First-principles data

Cs2CuAsI6 (space group Fm-3m); PBE; formation energy: -0.82 eV per atom
In3PAsSb (space group Imm2), -0.75% biaxial strain in the (100) plane; PBE; volume per atom: 30.4 A^3/atom
YSc7N8 (space group P2/m), -1.5% biaxial strain in the (001) plane; PBEsol; unit cell dimension a: 5.453 Å; unit-cell parameter b: 3.147 Å; c-axis lattice parameter: 10.66 Å; ρ: 4.750 g/cm3; mean distance to the closest neighbouring atom: 2.219 Å; minimum distance from Y to its nearest neighbors: 2.304 Å
AlMo (space group Cmmm), +4.5% axial strain in the [100] direction; r2SCAN; average DOS within approximately ±0.2 eV of the Fermi level: 0.600 states/eV per atom; σ (uniaxial, tension positive): 6.434 GPa
Ta2NbCN2 (space group P3m1); optB88-vdW; average DOS within approximately ±0.2 eV of the Fermi level: 0.399 states/eV per atom
BiSbSe3, sheet, +2% uniaxial strain along a shortest lattice vector; HSE06@PBE; computed E_g: 1.01 eV
PdSr4O6 (space group R-3c), keeping the Ca4PdO6 lattice; PBE; mean distance to the closest neighbouring atom: 2.177 Å; d_avg (Sr site to first-shell neighbours): 2.497 Å
ordered Zr0.5Hf0.5O2 (space group I-4m2); RPBE; computed smallest valence-to-conduction band gap at the same k-point: 4.292 eV
pyrite-type germania; PET-OMat-S (machine-learned potential); lowest q = 0 optical phonon frequency ν_opt (minus sign if imaginary): 175.8 1/cm
Al3RuGd10 (space group P6_3/mmc); PBE+U; formation energy: -0.23 eV per atom
SnHg2Br6, isolated sheet; PBE; computed smallest valence-to-conduction band gap at the same k-point: 1.886 eV
ordered OsGe0.25Si0.75 (space group R3), (11-20) in-plane biaxial strain of +3%; MACE-MPA-0 (machine-learned potential); strain energy: 25.09 meV atom⁻¹; avg. in-plane stress (+ = tension): 9.552 GPa
B8 FeO (space group P63/mmc), +1.5% uniaxial strain along [11-20]; PBEsol; average DOS within approximately ±0.2 eV of the Fermi level: 0.804 states/eV per atom; Fermi velocity averaged over the Fermi surface: 1.863 10⁵ m/s; maximum local spin moment: 3.350 Bohr magnetons; vs experimental value: FeO (Fm-3m): ordered moment 4.03 μB (for Fe, for the composition Fe₀.₉₉O, at 8 K, by neutron diffraction, on a powder)
Ti2CO2 (space group I-4m2); GW (G₀W₀@PBE); computed E_g: 1.76 eV
HfCrCN (space group P4/mmm); WC; net magnetic moment μ: 0.56 μB per atom
OsCaO2Se (space group P4/mmm), 3 GPa; PBE; average DOS within approximately ±0.2 eV of the Fermi level: 0.435 states/eV per atom
GeAsSbSe4 (space group R3m); vdW-DF-C09 (remark: doubtful); average DOS within approximately ±0.2 eV of the Fermi level: 0.266 states/eV per atom
ordered Sc0.25Ga0.25Al0.5N (space group P4mm); WC (remark: doubtful); average electron effective mass: 0.23 m0
1T-HfSe2 (space group P-3m1), +3% biaxial strain in the (0001) plane, other dimensions held; LDA; lowest q = 0 optical phonon frequency ν_opt (minus sign if imaginary): 95.16 1/cm
WSeO6 (space group P4mm); HSE06; computed E_g: 1.89 eV
rutile HfO2 (space group P42/mnm); SevenNet-0 (machine-learned potential); isotropic shear modulus μ (Hill approximation): 93.65 GPa; polycrystalline Young's modulus (Hill): 242.1 GPa; second-order elastic constant C11: 245.7 GPa; second-order elastic constant C12: 164.2 GPa; second-order elastic constant C13: 137.5 GPa; second-order elastic constant C33: 408.3 GPa; vs experimental value: HfO2 (P21/c): shear modulus 109.2 GPa (powder, sonic resonance at room temperature); HfO2 (monoclinic, P21/c): Young's modulus 240 GPa (298 K)
normal spinel cobalt gallate; HSE06 (remark: not the ground state); net magnetic moment μ: 0.43 μB per atom
Ni4FeS8 (space group R-3m); PBE (remark: doubtful); ρ: 4.132 g/cm3; mean distance to the closest neighbouring atom: 2.288 Å; unit cell dimension a: 6.768 Å; c-axis lattice parameter: 16.63 Å; average of the 6 shortest interatomic distances from the Fe site: 2.423 Å
Sn2PtSc (space group P4/mmm); MACE-MPA-0 (machine-learned potential); isotropic shear modulus μ (Hill approximation): 20.58 GPa; polycrystalline Young's modulus (Hill): 57.35 GPa; second-order elastic constant C11: 101.1 GPa; second-order elastic constant C12: 89.51 GPa; second-order elastic constant C13: 75.22 GPa; second-order elastic constant C33: 126.3 GPa
Cu2SeSO8 (space group Amm2), (001) in-plane biaxial strain of -1%; PBE; net magnetic moment μ: 0.17 μB per atom
InAg9AuGe (space group Pm); MACE-MPA-0 (machine-learned potential); formation energy: 0.00 eV per atom
cubic CaTiO3 (space group Pm-3m), at 1.5 GPa; PET-MAD-S 1.6 (machine-learned potential); volume per atom: 11.3 A^3/atom; vs experimental value: CaTiO3 (Pnma) at ambient pressure: volume 11.17 Å³/atom (diffraction)
AlCuIrRu (space group P4mm); PBEsol; lowest q = 0 optical phonon frequency ν_opt (minus sign if imaginary): 155.4 1/cm
CuPbCs2Br6 (space group Fm-3m); PET-OMat-S (machine-learned potential); formation energy: -1.23 eV per atom
ScAu2FeO4 (space group C2/m), -0.5% biaxial strain in the (001) plane; SevenNet-0 (machine-learned potential); volume per atom: 13.5 A^3/atom
NbPtS4, sheet, +1.2% biaxial strain in its plane; PBE; workfunction: 5.41 eV
Ga5N2As3 (space group C2), -3% equibiaxial strain in (100), other strain components zero; PBEsol; mean distance to the closest neighbouring atom: 2.077 Å; minimum distance from N to its nearest neighbors: 1.939 Å; maximum first-shell N–neighbour separation r_max: 1.994 Å